Calculated properties

magnesia (MgO), (1 1 0) surface, slab thickness = 6.0 Å by GGA-PBE -> E_vac − E_CBM 2.41 eV [expt.: MgO (rocksalt, Fm-3m): electron affinity = 0.85 eV (300 K)]
chalcopyrite AgGaS2 in I-42d, (110) surface, 4.0 Å film by GGA-PBEsol -> E_vac − E_CBM 3.78 eV
GaNbS2Se2 in #6, free-standing 2D crystal, layer count 1 by r2SCAN+D3(BJ) (remark: doubtful) -> E_vac − E_CBM 5.38 eV
YScAlN3 (11-20) surface in #156, slab thickness = 4.7 Å by GGA-PBEsol -> E_vac − E_CBM 2.86 eV
AgGaSbCl (11-20) surface in #160, slab thickness = 6.5 Å by PBE+rVV10L -> E_vac − E_CBM 4.18 eV
beta-NaFeO2-type lithium indium selenide (0 1 0) surface, slab thickness = 12.8 Å by PBE0@PBE -> E_vac − E_CBM 3.74 eV
wurtzite GaN in P63mc, (10-10) surface, 8.3 Å film by r2SCAN meta-GGA -> E_vac − E_CBM 3.82 eV [expt.: electron affinity = 4.06 eV ((10-10) face, scanning tunnelling spectroscopy in vacuum)]
LN (LiNbO3) in #15, (0 0 1) surface, slab thickness = 14.7 Å by r2SCAN meta-GGA -> E_vac − E_CBM 3.28 eV [expt.: LiNbO3 (R3c): electron affinity = 1.5 eV]
baddeleyite-type NbNO (0 1 0) surface in #14, slab thickness = 10.0 Å by vdW-DF-cx -> E_vac − E_CBM 2.12 eV
Ge2Sb2Se5 in #164, free-standing 2D crystal, layer count 1 by r2SCAN+rVV10 -> E_vac − E_CBM 4.58 eV
Bi4Se3Te3 in P2/m, sheet, 2 layers by HSE06 hybrid DFT -> E_vac − E_CBM 4.65 eV
ScSbS2Te, free-standing 2D crystal by GGA-PBE (remark: doubtful) -> E_vac − E_CBM 4.63 eV
AuInAsCl in Pmn21, (100) surface, 6.1 Å film by GGA-PBE -> E_vac − E_CBM 5.74 eV
ordered BiSbSe1.5Te1.5 in #8, free-standing 2D crystal, 3-layer slab by r2SCAN+D3(BJ)-ATM (remark: doubtful) -> E_vac − E_CBM 5.14 eV
zinc blende mercuric selenide (1 1 0) surface in #216, slab thickness = 13.0 Å by HSE06 hybrid DFT -> E_vac − E_CBM 4.80 eV
GaTaC2 (11-20) surface in #160, slab thickness = 5.2 Å by GGA-PBEsol -> E_vac − E_CBM 3.91 eV
MoWP2Br2, sheet by GGA-PBE (remark: doubtful) -> E_vac − E_CBM 3.06 eV
Pd2PtSeS5, free-standing 2D crystal by r2SCAN meta-GGA (remark: doubtful) -> E_vac − E_CBM 5.09 eV
InAl2P2As (11-20) surface in #156, slab thickness = 6.0 Å by HSEsol -> E_vac − E_CBM 4.84 eV
Ca2NCl in R-3m, (11-20) surface, 7.2 Å film by r2SCAN+D3(BJ)-ATM -> E_vac − E_CBM 1.38 eV
ordered Si0.5Ge0.25Sn0.25 (11-20) surface in #160, H-terminated 8.2 Å slab by GGA-PBE -> E_vac − E_CBM 3.48 eV
ScCuS2 in P3m1, (11-20) surface, 9.4 Å film by GGA-PBE -> E_vac − E_CBM 3.85 eV
ZnSiN2 in R3m, (11-20) surface, 7.6 Å film by vdW-DF-cx -> E_vac − E_CBM 4.21 eV
ordered Mg0.5Zn0.5Se (11-20) surface in #156, slab thickness = 8.2 Å by GGA-PBEsol -> E_vac − E_CBM 3.66 eV